DFT results

AuInTe2 (space group No. 160), Sb_Te defect (next to 3 Au and 1 In), 1-in-14 replacement
functional: DFT (LDA)
remark: doubtful
near-Fermi-level density of states (DOS, window half-width ≈ 0.4 eV): 0.188 states/eV per atom

ordered Ge0.25Si0.75O2 (space group No. 65), Al_Si defect (site 2 of 2), 1-in-6 replacement
functional: DFT (r2SCAN)
calculated maximum gap around the Fermi energy: 4.784 eV
calculated gap between the highest occupied and lowest unoccupied levels: 0.000 eV

Lu2Pd2In (space group P4/mbm), (100) surface, 11.4 Å film
functional: DFT (r2SCAN)
near-Fermi-level density of states (DOS, window half-width ≈ 0.2 eV): 0.538 states/eV per atom

rock-salt CdTe (space group No. 225)
functional: PET-OMat-S (machine-learned potential)
mean atomic volume: 29 Å^3/atom
observed: CdTe (F-43m): volume 34.01 Å³/atom (diffraction)

half-Heusler ScNiSb, Ge_Sb defect, 1-in-8 replacement
functional: PET-OMat-S (machine-learned potential)
ΔE_sub: 0.4 eV

HfSnS4 (space group No. 12), freestanding sheet, number of layers: 1
functional: DFT (LDA)
ionisation energy: 6.7 eV

alpha-quartz SiO2, (0001) slab, 7.4 Å thick
functional: DFT-PBE
electron affinity (EA): 4.9 eV
observed: SiO2 (amorphous): electron affinity 0.9 eV (298 K)

ordered Mo0.5W0.5O3 (space group No. 2)
functional: DFT-PBEsol
ΔH_f: -2.1 eV/atom